- tetragonal intermetallic Ni2Al3 (I4/mmm, No. 139): GGA-PBEsol volume per atom 12.5 Å^3/atom
- tetragonal manganese iron boride MnFeB (P4/nbm, No. 125), 2/2 SL: PET-OMat-S (machine-learned potential) volume per atom 8.9 Å^3/atom
- tetragonal CaGeN (P4/nmm, No. 129): GGA-PBEsol volume per atom 15.6 Å^3/atom
- MnP-type PdSi (Pnma): SOGGA volume per atom 14.4 Å^3/atom [expt.: volume 14.51 Å³/atom (diffraction)]
- tetragonal intermetallic TaNbMn2Ni4 (P4/nmm, No. 129), 2/2 SL: PET-OMat-S (machine-learned potential) volume per atom 12.7 Å^3/atom
- orthorhombic LaAsTe (Pnma, No. 62): r²SCAN volume per atom 29.2 Å^3/atom [expt.: volume 28.05 Å³/atom (153 K, diffraction)]
- orthorhombic hafnium zirconium cadmium carbide HfZrCdC (Amm2, No. 38), 1/1 SL: r²SCAN volume per atom 17.4 Å^3/atom
- OsRuAl4 (Pmc21), 1 + 1 superlattice: HSE volume per atom 13.8 Å^3/atom